## cubic GaRhLi2 in F-43m
N12 results
calculated band gap: 0.00 eV

## cubic Ni5Nb in F-43m, at 6 GPa
PBEsol results
volume: 11.2 Å³/atom

## monoclinic RuLa2LiO6 in P21/c
r2SCAN results
volume: 12.3 Å³/atom
lab value: volume 12.20 Å³/atom (diffraction)

## monoclinic ordered TiV2Mo0.5W0.5Si2 in Cm
HSE06 results
calculated band gap: 0.00 eV